According to DFT-LDA, zincochromite (ZnCr<sub>2</sub>O<sub>4</sub>) has a B<sub>0</sub> of 214 GPa. In experiments on it, the bulk modulus is 183.1 GPa (spinel).
At the revTPSS level, cubic Al (Fm-3m) shows a B<sub>0</sub> of 87 GPa. In the lab, it shows a bulk modulus of 76 GPa (fcc, 298 K, from elastic constants).
According to r2SCAN+D3, Reuss's bound, as under hydrostatic pressure, hcp Zn has a B<sub>0</sub> of 79 GPa. In the lab, it shows a bulk modulus of 69.4 GPa (hcp, polycrystal, 293 K).
According to optB88-vdW, under hydrostatic pressure, tetragonal TbPO<sub>4</sub> has a B<sub>0</sub> of 145 GPa.